[r2SCAN+U] triclinic Fe9Ga2O12 (P-1): volume = 10.3 Å³ per atom
[r2SCAN] monoclinic InGaSnO5 (P2/m): volume = 12.8 Å³ per atom
[r2SCAN] orthorhombic Rh2O3 (Pbcn): volume = 10.2 Å³ per atom
[HSE06] monoclinic Cu2HgIn2S5 (Cm): volume = 22.4 Å³ per atom
[r2SCAN+rVV10] orthorhombic Sc4Bi3Te (Cmmm): volume = 26.4 Å³ per atom
[r2SCAN] Ba3Zr2O7 (I4/mmm): volume = 16.1 Å³ per atom
[r2SCAN+rVV10] tetragonal Pd4Au3Ga (I4/mmm): volume = 15.5 Å³ per atom
[r2SCAN+rVV10] orthorhombic NiP (Pbca): volume = 12.4 Å³ per atom [experiment: volume 12.72 Å³/atom (diffraction)]
[r2SCAN] orthorhombic V3AsN (Cmcm): volume = 12.1 Å³ per atom
[r2SCAN+rVV10] orthorhombic Cd3TeS2 (Fdd2): volume = 27.9 Å³ per atom
[r2SCAN] Ag2CdSiTe4 (I-42m): volume = 31.6 Å³ per atom
[r2SCANh] orthorhombic Ni3O(OH)4 (Pnma): volume = 9.0 Å³ per atom
[r2SCAN] Ca3PbSe4 (Pmmm): volume = 27.1 Å³ per atom
[r2SCAN] cubic Na6OTe2 (Fm-3m): volume = 24.8 Å³ per atom
[r2SCAN+rVV10] orthorhombic BaInAs (Pnma): volume = 31.6 Å³ per atom
[r2SCAN+rVV10] cubic BaSrHfSnO6 (F-43m): volume = 13.9 Å³ per atom